With HSEsol, we obtain for Rb2CuRhBr6 (space group No. 225) a mean atomic volume of 27 A^3/atom.
With r2SCAN+rVV10, we obtain for KCuHfTe3 (space group No. 63) a mean atomic volume of 29 A^3/atom.
With LDA, we obtain for Ti4NbOs2Cu (space group P4/mmm) a mean atomic volume of 14 A^3/atom.
With r2SCAN+D4, we obtain for LiYBr (space group No. 166) a mean atomic volume of 27 A^3/atom.
Calculations on Cu2OsBr6 (space group No. 148) with r2SCAN+rVV10 yield a mean atomic volume of 25 A^3/atom.
With optB86b-vdW, we obtain for Rb2MgSbI (space group No. 129) (no spin) a mean atomic volume of 39 A^3/atom.
With PBE, we obtain for Ti8O (space group No. 164) a mean atomic volume of 16 A^3/atom.
Calculations on Fe7CdN2 (space group No. 123) with r²SCAN yield a mean atomic volume of 12 A^3/atom.
With r²SCAN, we obtain for CaNi2Si4 (space group No. 139) a mean atomic volume of 18 A^3/atom.
With r²SCAN, we obtain for KMnSbCl6 (space group No. 149) a mean atomic volume of 30 A^3/atom.
Calculations on Ta4Nb2As3 (space group Amm2) with PBE yield a mean atomic volume of 18 A^3/atom.
With r²SCAN, we obtain for pre-perovskite PbTiO3 (space group No. 87) a mean atomic volume of 15 A^3/atom. As measured, PbTiO3 (I4/m) has a volume of 14.65 Å³/atom (293 K, diffraction).
Calculations on KZnBi (space group P63/mmc) with r²SCAN yield a mean atomic volume of 34 A^3/atom.
Calculations on SrMg2 (space group No. 227) with r²SCAN yield a mean atomic volume of 31 A^3/atom. Measurements on SrMg2 (P63/mmc) find a volume of 31.40 Å³/atom (diffraction).
With r2SCAN+rVV10, we obtain for orthorhombic Ca2Ge a mean atomic volume of 27 A^3/atom. When Ca2Ge (P63mc) is measured, the volume is 31.39 Å³/atom (diffraction).
Calculations on ferripyrophyllite (FeSi2O5(OH)) (space group No. 2) with r2SCAN+U yield a mean atomic volume of 11 A^3/atom.
With PBE, we obtain for Mn2RuPt (space group Fm-3m) a mean atomic volume of 14 A^3/atom.
With PBE, we obtain for TaMoS (space group No. 129) a mean atomic volume of 18 A^3/atom.
With r2SCAN+D4, we obtain for MoSCl3 (space group No. 15) a mean atomic volume of 24 A^3/atom. When it is measured, the volume is 23.46 Å³/atom (293 K, diffraction).
With r2SCAN+rVV10, we obtain for K2PdBr3F3 (space group No. 160) a mean atomic volume of 24 A^3/atom.
Calculations on Si7B6O23 (space group No. 46) with r²SCAN yield a mean atomic volume of 24 A^3/atom.
With PBE, we obtain for YRhP (space group No. 189) a mean atomic volume of 17 A^3/atom.
Calculations on Nb2Mo2O11 (space group No. 166) with r²SCAN yield a mean atomic volume of 16 A^3/atom.
With r²SCAN, we obtain for YNiSi2 (space group No. 63) a mean atomic volume of 16 A^3/atom.